Compound  Symmetry  Case  Functional  Remark  Result  observed
tetragonal MgCdPbHgSe₄  I4̄, no. 82  -  DFT-r2SCAN  -  calculated band gap 1.22 eV  -
tetragonal HfPdAu  I4mm, no. 107  -  PET-OMat-S (machine-learned potential)  -  shear modulus (Hill average) 57.43 GPa; Young's modulus (Hill average) 153.7 GPa; elastic constant C11 193.4 GPa; elastic constant C12 154.7 GPa; elastic constant C13 112.1 GPa; elastic constant C33 282.6 GPa  -
orthorhombic CoAgInSb  Pmn2₁, no. 31  -  DFT-PBEsol  -  density of states within about 0.2 eV of the Fermi level 0.458 states/eV per atom  -
orthorhombic Bi₂MoO₆  Aea2, no. 41  -  r2SCANh  -  calculated band gap 2.91 eV  Bi2MoO6 (orthorhombic, Pca21): band gap = 2.74 eV (powder, UV-vis diffuse reflectance)
cubic Ti₇FeN₂  Fm3̄m, no. 225  -  DFT-HSE06  not the ground state  density of states within about 0.2 eV of the Fermi level 0.486 states/eV per atom; spin polarisation near the Fermi level 28.26 %; largest spin moment on one atom 3.299 μB  -
tetragonal Ba₂InBi₅  I4mm, no. 107  -  DFT-PBEsol  -  volume 32.3 Å³ per atom  -
KAuS2O8  P-1  -  MACE-MPA-0 (machine-learned potential)  -  lowest optical phonon at the zone centre (negative if imaginary) 54.21 cm⁻¹  -
ZnNi5  Cmmm  on the lattice of MgNi5  rVV10  -  density of states within about 0.2 eV of the Fermi level 1.310 states/eV per atom; spin polarisation near the Fermi level -62.26 %; largest spin moment on one atom 0.476 μB; magnetocrystalline anisotropy (positive for an easy axis) -0.010 meV/atom; magnetocrystalline anisotropy per volume (positive for an easy axis) -0.139 MJ/m³; orbital moment of the most magnetic element 0.040 μB  -
orthorhombic BAl₃N₂As₂  Cmm2, no. 35  -  vdW-DF-cx  -  calculated band gap 0.00 eV  -
rhombohedral Ir₃Mg₄  R3̄m, no. 166  -  PET-OMat-S (machine-learned potential)  doubtful: it relaxed to a cell whose proportions differ from the given one's by over 8%  lowest optical phonon at the zone centre (negative if imaginary) 58.65 cm⁻¹  -
Re2GaC  P-6m2  -  DFT-HSE06  doubtful: it includes the strain energy of another functional's geometry  energy of formation 0.17 eV per atom  -
rhombohedral Mg₆SnSSe₆  R3m, no. 160  -  DFT-PBEsol  without LO-TO splitting  top optical phonon 331 cm⁻¹  -
triclinic NaSnBr₃ (sodium tin bromide)  P1, no. 1  -  PET-MAD-S 1.6 (machine-learned potential)  doubtful: it includes the strain energy of another functional's geometry  energy relative to the Cmc21 order -1.662 meV/atom  -
CaIrO3-type magnesium metasilicate  -  -  TASK  -  reflectance at 589 nm 6.107 %; refractive index at 589 nm 1.657; extinction coefficient at 589 nm 0.000; refractive index at 193 nm 1.764; extinction coefficient at 193 nm 0.000  MgSiO3 (clinoenstatite, P21/c): refractive index = 1.66 (at 589 nm)
rhombohedral Lu₄AuCu₂Ga  R3̄m, no. 166  -  r2SCAN+SOC  -  volume 20.1 Å³ per atom  -
orthorhombic TaCoAg  Cmcm, no. 63  -  DFT-r2SCAN  -  volume 15.3 Å³ per atom  -